Experimentally, Tl2SeO4 (Pnma) has a volume of 18.91 Å³/atom (diffraction). When Tl2SeO4 [Pnma] is calculated with vdW-DF3-opt2, the volume is 18.6 Å³/atom.